Computed values

1. K₂Te₃ (potassium telluride) (space group Pnma), [010]–[001] shear strain: +3.6%: PBE0 calculated band gap 2.08 eV
2. MoGeSi (space group P4/mmm): SevenNet-l3i5 (machine-learned potential) K0 202 GPa
3. GaAlO₃ (gallium aluminum oxide) (space group R3̄), (0001)-plane biaxial strain: -0.75%: HSE06@PBE calculated band gap 5.61 eV; vs lab value: GaAlO3 (alloy, R-3c): band gap 6.45 eV (film, XPS energy-loss onset)
4. Ta₂CoCuSn₂ intermetallic (space group P3m1): PET-OMat-S (machine-learned potential) elastic stiffness constant C44 66.81 GPa, ν (Hill average) 0.327, longitudinal sound velocity vl (polycrystalline) 4.127 km s⁻¹, transverse acoustic velocity vT in polycrystalline form 2.091 km s⁻¹, Debye temperature (elastic) 270.9 K
5. RbCl (space group Pm-3m), +1.2% uniaxial strain along [110]: HSE06@PBE calculated band gap 6.40 eV; vs lab value: unstrained RbCl (rocksalt, Fm-3m): band gap 8.2 eV (80 K, direct, Γ15(3/2)-Γ1 interband threshold, optical absorption)
6. AuAgSn₂ intermetallic (space group P3̄m1), at the lattice parameters of AuInSn₂: GGA-PBEsol density of states N(E) averaged over approximately EF ± 0.2 eV 0.447 states/eV per atom, mean Fermi speed 8.736 10⁵ m/s
7. Pb3S2Te (space group I4/mmm): PET-OMat-S (machine-learned potential) min. optical phonon freq. at Γ (imag. as negative) -62.38 cm⁻¹
8. AlInGa₄As₆ (aluminum indium gallium arsenide) (space group Cm), (001)-plane biaxial strain: +1.2%: MACE-MPA-0 (machine-learned potential) V/N 25.0 Å³ per atom
9. RuTaO₄ (ruthenium tantalum oxide) (space group Cmmm): GGA-PBE ΔEf -1.91 eV atom⁻¹
10. BaZrIn₆ intermetallic (space group P4/mmm), [001] axis strained uniaxially by +1%: GGA-PBEsol density of states N(E) averaged over approximately EF ± 0.2 eV 0.472 states/eV per atom, E_strain 0.283 meV/atom, uniaxial stress σ (positive in tension) 0.675 GPa
11. CoNiAl₂ intermetallic (space group P4/mmm): MS2 net spin moment 0.27 μB per atom
12. LiH₂OCl (space group Cmcm), (100)-plane biaxial strain: +0.75%: r²SCAN min. optical phonon freq. at Γ (imag. as negative) 92.61 cm⁻¹
13. Fe4STe3 (space group Pmm2): optB88-vdW net spin moment 0.60 μB per atom
14. Cd₃SnS₄ (cadmium tin sulfide) (space group Cmmm): PET-OMat-S (machine-learned potential) V/N 21.8 Å³ per atom
15. h-BN (space group P63/mmc), -0.8% uniaxial strain along [11-20]: GFN1-xTB (tight binding) min. optical phonon freq. at Γ (imag. as negative) 18.25 cm⁻¹
16. B1 CsI: PBE+D3(BJ)+SOC (remark: without LO-TO splitting) highest Γ-point phonon frequency 66 cm⁻¹; vs lab value: CsI (Pm-3m): highest zone-centre phonon 63.71 cm⁻¹ (measured phonon dispersion)
17. In₄GaAlP₆ (indium gallium aluminum phosphide) (space group Cm), [100] axis strained uniaxially by +1.5%: PET-MAD-S 1.6 (machine-learned potential) V/N 23.9 Å³ per atom
18. ordered CuIn₀.₅Ga₀.₅Se₂ (space group I4̄), (001)-plane biaxial strain: -3%: GGA-PBE V/N 23.5 Å³ per atom
19. BiTaSe4 (space group Cm): PBE+D3(BJ) unit-cell parameter a 12.43 Å, lattice constant b 3.620 Å, lattice constant c 6.777 Å, mass density 7.816 g/cm³, average nearest-neighbour interatomic distance 2.626 Å, conventional-cell β 100.5 deg
20. anatase TiO₂ (space group I4₁/amd), under biaxial strain of +3% in the (001) plane, other dimensions fixed: GW (G0W0@PBE) calculated band gap 3.35 eV; vs lab value: unstrained TiO2 (anatase, I41/amd): band gap 3.2 eV (bulk)
21. ordered In₀.₅Al₀.₅GaO₃ (space group R3), [11̄00] axis strained uniaxially by +1%: GGA-PBE (remark: doubtful) hole eff. mass (directional harmonic avg.) 1.628 m_e
22. CdSnO₂ (cadmium tin oxide) (space group Imma): PBE+D3(BJ) unit-cell parameter a 5.556 Å, lattice constant b 5.852 Å, lattice constant c 8.389 Å, mass density 6.408 g/cm³, average nearest-neighbour interatomic distance 2.216 Å
23. KTlCl₂ (potassium thallium chloride) (space group P3̄m1): MACE-MPA-0 (machine-learned potential) K0 16 GPa
24. ordered Cd₀.₅Zn₀.₅Ga₂O₄ (space group F4̄3m): GGA-PBEsol VRH shear modulus G 64.49 GPa, modulus of elasticity (Hill average) 172.6 GPa, elastic stiffness constant C11 229.7 GPa, elastic stiffness constant C12 152.2 GPa, elastic stiffness constant C44 90.67 GPa
25. CsRbZrF6 (space group P3m1): PET-MAD-S 1.6 (machine-learned potential) K0 27 GPa
26. K₄CdP₂ (potassium cadmium phosphide) (space group R3̄m), [0001] axis strained uniaxially by +3%: HSE06@PBE calculated smallest direct gap 1.662 eV
27. antiperovskite ZnFe₃C: GGA-PBEsol V/N 10.4 Å³ per atom
28. wurtzite BeTe: PBE+D2 elastic stiffness constant C33 156.0 GPa, elastic stiffness constant C44 38.55 GPa
29. Si₃Ge₂Sn (space group P3m1), (101̄0)-plane biaxial strain: +1.2%: SevenNet-0 (machine-learned potential) E_strain 2.139 meV/atom, mean biaxial stress (tension positive) 1.214 GPa
30. CsCl-type AuY: GGA-PBE K0 85 GPa
31. IrCo₅ intermetallic (space group Amm2), 1.5 GPa: GGA-PBE near-EF spin polarization -26.27 %, largest local magnetic moment (spin contribution) 1.761 μ_B
32. Na₂TiMoO₆ (sodium titanium molybdenum oxide) (space group P4/mmm): MACE-MPA-0 (machine-learned potential) V/N 12.0 Å³ per atom